Computed values

ZrAl$_{2}$Ga in I4/mmm, no. 139 by r²SCAN -> volume per atom 17 Å^3/atom
RbKBr2F2 in Cmcm, +1.5% biaxial strain in the (100) plane by HISS -> theoretical direct band gap 4.100 eV
W$_{2}$IrRu in P4/mmm, no. 123 by GGA-PBEsol -> volume per atom 15 Å^3/atom
SrMg$_{2}$P$_{2}$ in P-3m1, no. 164 by PET-OMAD-S+D3(BJ) (machine-learned potential) -> E$_{form}$ -1.0 eV atom⁻¹
MgGeN2 in R-3m, -3% biaxial strain in the (10-10) plane by PET-OMat-S+D3(BJ) (machine-learned potential) -> strain-induced change in total energy 25.27 meV/atom, direction-averaged in-plane stress σ$_{ip}$ (positive for tension) -15.45 GPa
Ga$_{2}$GeSe in I-42d, no. 122 by r2SCAN+D3(BJ) -> effective mass of electrons 0.06 m_0
BiSeO in I4/mmm, no. 139, at 4 GPa by HSE -> relative volume change -4.524 %
BiSb$_{3}$O$_{8}$ in C2, no. 5 by GGA-PBEsol -> effective mass of electrons 0.75 m_0
zircon-type ScVO4 in I41/amd, at 6 GPa by GLLB-SC -> theoretical electronic band gap 4.7 eV; vs experimental value: ScVO4 (I41/amd) at ambient pressure: optical gap 3.49 eV (77 K, lowest band of the luminescence excitation spectrum)
AgBr3 in R-3m by r²SCAN (remark: without LO-TO splitting) -> highest optical phonon frequency at Γ 177 cm⁻¹
MgSe in R3m by r²SCAN -> lowest Γ-point phonon frequency excluding acoustic modes (imaginary reported as negative) 52.82 cm⁻¹, average lattice thermal conductivity at room temperature 21.58 W/m-K, κ$_{L}$ perpendicular to c at room temperature 21.89 W/m-K, c-axis κ$_{lat}$ at room temperature 20.96 W/m-K, average lattice thermal conductivity of the isotopically pure crystal at room temperature 23.84 W/m-K
TaTiSi in I4/mmm by r2SCAN+rVV10 -> density of states within about 0.2 eV of the Fermi energy 0.545 states/eV per atom
SrYCuSe3 in Cmcm by optPBE-vdW -> hole conductivity effective mass (directional harmonic mean) 0.468 m_0
BaCu$_{2}$As$_{2}$ in P4/mmm, no. 123 by GGA-PBEsol (remark: without LO-TO splitting) -> highest optical phonon frequency at Γ 228 cm⁻¹
Nb$_{2}$Ni$_{4}$Al$_{3}$Ge$_{3}$ in I4/mmm, no. 139 by GGA-PBEsol -> lowest Γ-point phonon frequency excluding acoustic modes (imaginary reported as negative) 87.35 cm⁻¹
SrS$_{2}$ in I4/mcm, no. 140 by GGA-PBEsol -> compression modulus 54 GPa
CsOsF$_{6}$ in R-3m, no. 166, +1.2% shear strain between [1-100] and [11-20] by MACE-MPA-0 (machine-learned potential) -> strain-induced change in total energy 0.074 meV/atom, shear stress τ 0.093 GPa
V$_{2}$Sn in I4/mmm, no. 139 by HSEsol -> density of states within about 0.2 eV of the Fermi energy 0.434 states/eV per atom, average Fermi velocity 4.892 10⁵ m/s
Li$_{2}$InGaTe$_{4}$ in I-4, no. 82 by SCAN+rVV10 -> E$_{form}$ -0.7 eV atom⁻¹
BiScS$_{3}$ in P2$_{1}$/m, no. 11 by GGA-PBEsol (remark: doubtful: two programs disagree under PBEsol) -> volume per atom 25 Å^3/atom
Hf4N4At3Br in Fmm2 by r2SCAN+D3(BJ) -> hole conductivity effective mass (directional harmonic mean) 0.435 m_0, highest phonon frequency at q = 0 for the cell used in the calculation 782.5 cm⁻¹, mixing energy relative to HfNAt and HfNBr in the Pmmn structure 0.096 meV/atom
WPt5 in P-62m by r²SCAN (remark: without LO-TO splitting) -> highest optical phonon frequency at Γ 184 cm⁻¹
Pd3IrGeSi3 in R3 by r2SCAN+rVV10 -> density of states within about 0.2 eV of the Fermi energy 0.315 states/eV per atom
Rb$_{2}$SeBr$_{4}$I$_{2}$ in C2/m, no. 12 by r²SCAN -> ε(0) 9
SiTe2 in Ibam, +1.5% biaxial strain in the (001) plane, other dimensions held by vdW-DF-cx (remark: without LO-TO splitting) -> highest optical phonon frequency at Γ 395 cm⁻¹
B1 LiCl by GGA-PBEsol -> volume per atom 16 Å^3/atom; vs experimental value: volume 17.00 Å³/atom (diffraction)
AlFeO3 in Amm2 by GGA-PBEsol (remark: not the ground state) -> density 4.305 g cm⁻³, average nearest-neighbor distance 1.838 Å, unit cell dimension a 2.894 Å, length of lattice vector b 3.651 Å, lattice parameter c 9.550 Å, average Al-site bond length (6 nearest neighbors) 1.919 Å
Al$_{4}$AsSb$_{3}$ in P-4m2, no. 115 by LDA -> E$_{form}$ -0.2 eV atom⁻¹
MoAs in P-6m2, no. 187 by r²SCAN -> product of resistivity and electron mean free path in the ab plane 14.31 10⁻¹⁶ Ω m², (ρλ)_c 10.63 10⁻¹⁶ Ω m²
SrMg$_{2}$InGe in I4mm, no. 107 by GGA-PBEsol -> compression modulus 44 GPa
Mg$_{3}$Hg$_{3}$S$_{4}$Te$_{2}$ in P3m1, no. 156 by HSE -> effective mass of electrons 0.13 m_0
AlB$_{4}$N$_{5}$ in I-4m2, no. 119, +2% uniaxial strain along [110], other dimensions held by GFN1-xTB (tight binding) -> strain-induced change in total energy 4.625 meV/atom, stress along the uniaxial loading direction (positive for tension) 10.63 GPa